When CaHgGe in P63/mmc is calculated with HSE (remark: doubtful: it includes the strain energy of another functional's geometry), the E_form is -0.47 eV/atom.
When tungsten hemicarbide in P-31m, No. 162 (under biaxial strain of -2% in the (11-20) plane) is calculated with r²SCAN, the electronic DOS in a window of about ±0.2 eV centered on the Fermi energy is 0.535 states/eV per atom, the energy difference ΔE with respect to the unstrained lattice is 19.99 meV atom⁻¹ and the mean biaxial stress (tension positive) is -13.07 GPa.
Measurements on Bi2Se3 (R-3m) find a density of 7.51 g/cm³ (298 K). We ran r²SCAN on dibismuth triselenide in P31c, No. 159 and found that its ρ_calc is 7.056 g/cc, its ⟨dNN⟩ is 2.703 Å, its lattice constant a is 9.763 Å, its unit-cell parameter c is 7.468 Å and its ⟨dNN⟩ (Se site, 3-fold coordination) is 2.886 Å.
When Sc2Cu2Al2InSn in Cmmm, No. 65 is calculated with PET-MAD-S 1.6 (machine-learned potential), the bulk modulus B is 85 GPa.
We ran MN15 on C22H18Cl2N2Pd in P-1, No. 2 (P = 2 GPa) and found that its computed minimum direct band gap is 5.538 eV.
When copper indium tin antimonide (Cu6In2SnSb) in P-6m2, No. 187 is calculated with PET-OMat-S (machine-learned potential) (remark: without LO-TO splitting), the ω_max(Γ) is 217 cm-1.
When Rb3ClBr2 in P-3m1, No. 164 is calculated with LDA, the elastic stiffness constant C33 is 24.96 GPa, the elastic stiffness constant C44 is 15.96 GPa, the νH is 0.307, the isotropic aggregate VP is 2.972 km/s, the transverse sound velocity vt of the polycrystalline aggregate is 1.569 km/s and the Debye temperature derived from elastic moduli is 158.8 K.
We ran r²SCAN on the Hf-Pd compound HfPd8 in I4/mmm, No. 139 (+3% uniaxial strain parallel to [001]) and found that its lattice constant a is 8.262 Å, its unit-cell parameter c is 4.065 Å, its ρ_calc is 12.32 g/cc, its ⟨dNN⟩ is 2.741 Å, its shortest center-to-vertex distance in the Pd coordination polyhedron is 2.735 Å and its longest center-to-vertex distance in the Pd coordination polyhedron is 2.833 Å.
We ran PBEsol+SOC on strontium platinum chloride (SrPtCl6) in R-3m, No. 166 and found that its reciprocal of the direction-averaged inverse hole effective mass is 4.476 m0.
We ran HSE on cesium silver bromide (Cs2AgBr7) in I4/mmm, No. 139 and found that its atomic volume is 38.8 Å³/atom.
When unstrained NaSn2As2 (R-3m) is measured, the band gap is 0 eV (a metal, no gap). We ran r²SCAN on sodium tin arsenide (NaSn2As2) in R-3m, No. 166 (+0.75% uniaxial strain parallel to [1-100]) and found that its computed VBM–CBM gap is 0.00 eV.
We ran GGA-PBEsol on CoPtNi5 in R3m and found that its electronic DOS in a window of about ±0.2 eV centered on the Fermi energy is 1.443 states/eV per atom, its spin polarisation near the Fermi level is -75.14 % and its maximum local spin moment is 1.739 μB.